When NiPS3 [C2/m] (+2% axial strain in the [100] direction) is calculated with vdW-DF-cx (remark: not the ground state; doubtful), the elastic strain energy is 2.338 meV/atom and the axial stress under uniaxial loading (tensile positive) is 2.314 GPa.
We ran LDA on CuO2 [Cmcm] and found that its volume is 8.7 Å^3/atom. As measured, CuO2 (Fmmm) has a volume of 18.93 Å³/atom (diffraction).
When a 2D sheet of HgBiSeS2 is calculated with HSE06@PBE, the ionization energy is 5.41 eV.
We ran r²SCAN on rhombohedral Sb [R-3m] (remark: doubtful) and found that its electronic density of states near the Fermi level (within about 0.4 eV) is 0.135 states/eV per atom.